Calculated properties

- LiAgF2 (space group I-42d), (110) surface, 3.7 Å thick film: PBE computed bandgap 2.92 eV
- K2WO4 (space group C2/m), neutral tungsten monovacancy (V_{W}), periodic cell with 28 atoms: r2SCAN total spin magnetic moment of the cell 6 Bohr magnetons, max. atomic spin moment ms 1.435 Bohr magnetons
- 4H-SnS2, 2D sheet, 1 ML: PBEsol+D3 E_vac − E_CBM 5.22 eV [expt.: SnS2 (P-3m1): electron affinity = 4.2 eV]
- alpha-MoO3 (space group Pnma): PBE computed bandgap 1.77 eV [expt.: band gap = 2.9 eV (crystalline)]
- CsTlI2Br (space group P4/mmm): MACE-MPA-0 (machine-learned potential) cell volume per atom 47.3 Å^3/atom
- Ni2CdO4 (space group I41/a): PBE mean density of states in a window of roughly ±0.4 eV centred on EF 0.299 states/eV per atom, spin polarization near the Fermi level 62.28 %, max. atomic spin moment ms 0.726 Bohr magnetons
- SnSeS (space group Imma), (110) surface, 10.6 Å thick film: PET-MAD-S 1.6 (machine-learned potential) surface energy γ 0.35 J m-2
- Ba2Si3Ge (space group Imm2), (010) surface, 7.1 Å thick film: PBE (remark: doubtful: it includes the strain energy of another functional's geometry) surface energy γ 0.72 J m-2
- CdI2-type PtSe2, 2D sheet, number of layers: 3: PBE (remark: doubtful) mean density of states in a window of roughly ±0.2 eV centred on EF 0.175 states/eV per atom
- HCdOCl (space group P63mc), (11-20) surface, 9.1 Å thick film: r2SCAN+rVV10 E_vac − E_CBM 3.84 eV
- InGaSe2 (space group P-3m1): PET-MAD-S 1.6+D3(BJ) (machine-learned potential) polycrystalline shear modulus in the Voigt-Reuss-Hill approximation 17.48 GPa, isotropic Young's modulus in the Voigt–Reuss–Hill (VRH) scheme 44.08 GPa, C11 80.62 GPa, C12 24.09 GPa, C13 10.98 GPa, C33 41.70 GPa
- CuO (space group P42/mmc): SevenNet-l3i5 (machine-learned potential) cell volume per atom 11.1 Å^3/atom [expt.: CuO (C2/c): volume = 9.85 Å³/atom (diffraction)]
- MgCdSe2 (space group P3m1), (11-20) surface, 8.6 Å thick film: PBEsol (remark: doubtful: it includes the strain energy of another functional's geometry) surface energy γ 0.37 J m-2
- SnSiC2 (space group P3m1), substitutional aluminum on the tin site (Al_{Sn}) (site 1 of 3), 1/9 substitution: PBEsol a 3.297 Å, lattice parameter c 16.39 Å, average distance from the impurity site to the 4 nearest atoms 1.987 Å, ΔV_atom/V_atom -1.651 %
- In4TeSe2S (space group Cm), 2D sheet, number of layers: 2: HSE06@PBE computed bandgap 1.63 eV
- CuCrS2 (space group R3m), (11-20) surface, 5.3 Å film: PBE surface energy γ 0.62 J m-2